Task: estimate the r2SCAN+rVV10 result for LaNiRuGe2 (I-4m2).
Answer: volume per atom 17.9 Å³/atom

In the lab, UPb2TeO8 (P21/c) shows a volume of 14.77 Å³/atom (296 K, diffraction).
Task: estimate the LDA+U result for monoclinic UPb$_2$TeO$_8$ (P2$_1$/c).
Answer: volume per atom 14.3 Å³/atom

Q: What does PET-OMAD-S (machine-learned potential) give for LaYRhCu (F-43m)?
A: The volume per atom is 21.2 Å³/atom.

Task: estimate the MS2 result for Ra2TeH2 (I4/mmm).
Answer: volume per atom 28.7 Å³/atom

Q: What does PET-OMAD-S (machine-learned potential) give for orthorhombic ordered La$_2$YSb$_{1.5}$P$_{0.5}$ (Amm2)?
A: The volume per atom is 29.0 Å³/atom.

Q: What does DFT-PBEsol give for rhombohedral In$_3$FeIr$_4$O$_{14}$ (indium iron iridium oxide) (R$\bar{3}$m) (remark: doubtful)?
A: The volume per atom is 11.1 Å³/atom.

Q: What does DFT (r2SCAN) give for monoclinic cobalt monosilicide (P2$_1$/c)?
A: The volume per atom is 10.5 Å³/atom.

Task: estimate the DFT (r2SCAN) result for rhombohedral ZnInAsTe (R3m).
Answer: volume per atom 28.6 Å³/atom

Task: estimate the EAM (force field) result for orthorhombic Ag-Al compound Ag$_2$Al (Fmmm) (remark: doubtful: it relaxed to a cell whose proportions differ from the given one's by over 8%).
Answer: volume per atom 17.5 Å³/atom

Task: estimate the PET-OMAD-S (machine-learned potential) result for trigonal molybdenum hemicarbide (P$\bar{3}$1m).
Answer: volume per atom 12.2 Å³/atom

Task: estimate the DFT (r2SCAN) result for monoclinic Pb$_4$SeS$_2$ (C2/m).
Answer: volume per atom 28.3 Å³/atom

Q: What does SevenNet-0 (machine-learned potential) give for BaPtAl2 (R3m)?
A: The volume per atom is 25.6 Å³/atom.